Calculated properties

With DFT-PBE, we obtain for orthorhombic ordered Mg0.5Zn0.5O (Pmc2_1, No. 26) a ρ of 4.116 g cm⁻³, a mean distance to the closest neighbouring atom of 1.988 Å, a lattice constant a of 3.305 Å, a length of lattice vector b of 5.677 Å, a c of 5.233 Å and an average distance between Mg and its 4 nearest neighbours of 1.987 Å.
Experiment gives W (Im-3m) a mean surface energy of 2.9 J/m². Calculations on the (110) surface of W (tungsten) (6.7-Å-thick slab) with DFT-PBE (remark: doubtful: it includes the strain energy of another functional's geometry) yield a surface energy σ of 3.42 J/m2.
In experiments on GeSe (Pnma), the electron affinity is 4.27 eV (ionisation energy less the band gap). With HSE06@PBE, we obtain for an isolated sheet of α-germanium monoselenide (Pnma, No. 62) (2-layer slab) an E_vac − E_CBM of 3.32 eV.
With DFT-PBEsol, we obtain for orthorhombic ordered BaSi1.5Ge0.5(010) surface (Imm2, No. 44) (7.1-Å-thick slab) a density of electronic states g(E) within roughly 0.2 eV on either side of the Fermi level of 0.452 states/eV per atom.
Calculations on neutral V_Sc (site 2 of 2) in tetragonal ordered Sc0.75In0.25N (P4/mmm, No. 123) (simulation box of 32 atoms) with DFT-PBEsol (remark: doubtful) yield a total spin moment per cell of 0.059 μ_B and a max. atomic spin moment ms of 0.008 μ_B.
Calculations on As_Se in orthorhombic Na2MgSe2 (Ibam, No. 72) (1 of 12 replaced) with DFT-PBEsol yield a total spin moment per cell of 0.999 μ_B and a max. atomic spin moment ms of 0.304 μ_B.
In the lab, bulk HfO2 (phase not stated) shows a smallest direct gap of 5.9 eV. With HSE06@PBE, we obtain for the (100) surface of orthorhombic HfO2 (hafnium dioxide) (Pca2_1, No. 29) (5.2-Å-thick slab) a computed direct gap Eg,dir of 5.915 eV.
With rVV10, we obtain for neutral V_B (site 5 of 5) in monoclinic AlB5N6 (Cm, No. 8) (simulation box of 36 atoms) a mean radial shift ⟨Δr⟩ of the defect's first neighbours (negative if inward) of 0.138 Å and a largest atomic shift in the host crystal of 0.234 Å.
With DFT-PBE, we obtain for the (001) surface of Cu3Zn2 (Immm) (20.0 Å film) a surface energy σ of 1.43 J/m2.
With SevenNet-l3i5 (machine-learned potential), we obtain for hexagonal ordered Ta0.5Nb0.5C(11-20) surface (P-6m2, No. 187) (9.1-Å-thick slab) a surface energy σ of 2.18 J/m2.
With DFT-PBE, we obtain for rhombohedral ordered Sn0.25Si0.75 (R3m, No. 160) a computed energy gap between occupied and unoccupied states of 0.180 eV.
With DFT (LDA), we obtain for an isolated sheet of trigonal PbTiCl3I3 (P3, No. 143) (2-layer slab) (remark: doubtful) an ionization potential of 6.43 eV.